[B3LYP] Si3Ge2Sn in P3m1, +1% biaxial strain parallel to (0001): calculated band gap = 1.29 eV
[B3PW91] diamond cubic silicon in Fd-3m: calculated band gap = 1.73 eV [observed: band gap 1.11 eV (diamond structure)]
[GGA-PBE] hafnium germanate (HfGeO4) in I-4m2, cell parameters taken from HfTiO4: calculated band gap = 2.56 eV
[HSE] In7GaZrSe7 in P3m1: calculated band gap = 0.00 eV
[optB88-vdW] InS in C2/m: calculated band gap = 0.77 eV [observed: InS (Pnnm): band gap 1.9 eV (single crystal, 300 K, optical measurements)]
[PBEsol+D3(BJ)] TlAgSe in P4/mmm, at 15 GPa: calculated band gap = 0.00 eV
[TPSS] CdSnO3 in C2/m, +2.4% uniaxial strain along [010]: calculated band gap = 0.86 eV [observed: unstrained CdSnO3 (perovskite): band gap 3.0 eV]
[HSE] tetragonal BTO in P4mm, cell parameters taken from PbTiO3: calculated band gap = 3.32 eV [observed: unstrained BaTiO3 (tetragonal, P4mm): band gap 3.2 eV]
[GGA-PBE] SnCd2Se2Te in Immm, cell parameters taken from SnGe2Se2Te: calculated band gap = 0.00 eV
[HSE] Mg2AsBr in R3m: calculated band gap = 0.85 eV
[GFN1-xTB (tight binding)] alpha-Si3N4 in P31c: calculated band gap = 5.07 eV [observed: optical gap 5.6 eV (powder, diffuse reflectance edge)]
[GLLB-SC] hafnium orthosilicate (HfSiO4) in I-4m2, +1.5% biaxial strain parallel to (001): calculated band gap = 6.98 eV [observed: unstrained HfSiO4 (amorphous): band gap 6.0 eV]
[GGA-PBEsol] CoNiCu in C2: calculated band gap = 0.00 eV
[GGA-PBE] Li2TaNbO6 in C2, -0.5% biaxial strain parallel to (100): calculated band gap = 3.73 eV
[HSE] Ge2SbAsTe5 in P3m1 (remark: doubtful: the step to a band edge, which was taken from another method's bands, may not hold here): calculated band gap = 0.31 eV
[HSE06@PBE] Ag2SnCl6 in Fm-3m: calculated band gap = 2.87 eV
[DFT-LDA] PbSi3C in C2/m, at 4 GPa: calculated band gap = 0.00 eV
[revTPSS] InGaSb2 in P3m1, at 6 GPa: calculated band gap = 0.00 eV [observed: Ga0.5In0.5Sb (alloy, F-43m) at ambient pressure: band gap 0.34 eV]
[GGA-PBE] FePt2Ni in Cmmm, (001) plane strained biaxially by +2%, remaining dimensions unchanged: calculated band gap = 0.00 eV
[GW (G0W0 from PBE)] lanthanum tantalate (LaTaO4) in P-4m2: calculated band gap = 3.28 eV
[DFT-LDA] K2AuInI6 in P4/mmm: calculated band gap = 0.00 eV
[HSE06@PBE] cubic BZO in Pm-3m: calculated band gap = 5.10 eV [observed: band gap 5.0 eV (perovskite, powder, optical spectroscopy)]
[r2SCANh] titania (TiO2) in Pnma: calculated band gap = 4.27 eV [observed: TiO2 (phase not stated): band gap 3.2 eV]
[DFT-LDA] TaVN2 in P-6m2, ordered P-6m2 structure with 33% unlike-atom pairs: calculated band gap = 0.00 eV
[DFT-LDA] CsKHCl in P4mm: calculated band gap = 2.58 eV
[HSE06@PBE] MgIn2GeO6 in P-6m2, at 4 GPa: calculated band gap = 1.60 eV
[HSE06@PBE] α-cristobalite silicon dioxide, +2.4% biaxial strain parallel to (001): calculated band gap = 7.20 eV [observed: unstrained SiO2 (quartz, P3121): band gap 9.3 eV (single crystal, 298 K, indirect)]
[HSE06@PBE] K2NiF4-type C2S, +2% biaxial strain parallel to (110): calculated band gap = 6.34 eV
[HSE06@PBE] GeSiO4 in P-421m, +1% biaxial strain parallel to (001): calculated band gap = 4.84 eV
[vdW-DF-C09] SnReS2Se2 in P3m1: calculated band gap = 0.00 eV
[rev-vdW-DF2] SnGeTe4 in Cmc21, (010) plane strained biaxially by +1.5%, remaining dimensions unchanged: calculated band gap = 0.00 eV
[GGA-PBE] MgHgSe2 in P4/mmm, at 1.5 GPa: calculated band gap = 0.00 eV